Calculated properties

| formula | symmetry | system | functional | remark | calculated electronic band gap [eV] | expt. |
|---|---|---|---|---|---|---|
| Mg3Pt2Cd2 | R-3m | - | optB88-vdW | - | 0.00 | - |
| SnGeS3 | - | atomically thin sheet, +1% in-plane biaxial strain | GGA-PBEsol | - | 1.75 | - |
| SrRuFeO6 | P-31c | -1.5% equibiaxial strain in (0001) | M05 | doubtful | 2.48 | - |
| Y3CoAl3Si2 | P-62m | sheared by +1.5% between the [0001] and [1-100] axes | N12 | - | 0.00 | - |
| Hf2In2C | R-3m | -1.5% equibiaxial strain in (0001) | HSE | - | 0.00 | - |
| Ag3InP2O8 | C2/m | - | DSH | - | 4.37 | - |
| Na2MgHgF6 | R3 | R3 chemical order, 100% hetero-pairs | B3LYP | - | 5.20 | - |
| MnGa2S4 | P-3m1 | - | LDA | not the ground state | 0.00 | MnGa2S4 (I-4): band gap 3.75 eV (single crystal, along c, spectroscopic ellipsometry) |
| Mn2Fe2CoNi3 | Fmmm | - | HSE | - | 0.00 | - |
| CdZr2Mo | P4/mmm | - | LDA | - | 0.00 | - |
| epsilon-Co | P4_132 | - | r²SCAN | - | 0.00 | Co (P63/mmc): band gap 0 eV (a metal, no gap) |
| ZrV2Se4 | Cm | - | HSE | - | 0.72 | - |